How well do first-principles methods describe RbSbF6 (R-3)?

Lattice constant c: calculated: DFT-PBEsol 7.74 Å; DFT-r2SCAN 7.702 Å | measured: 7.861 Å (single crystal, single-crystal X-ray diffraction)
Lattice constant a: calculated: DFT-r2SCAN 7.616 Å; DFT-PBEsol 7.684 Å | measured: 7.67 Å (single crystal, single-crystal X-ray diffraction)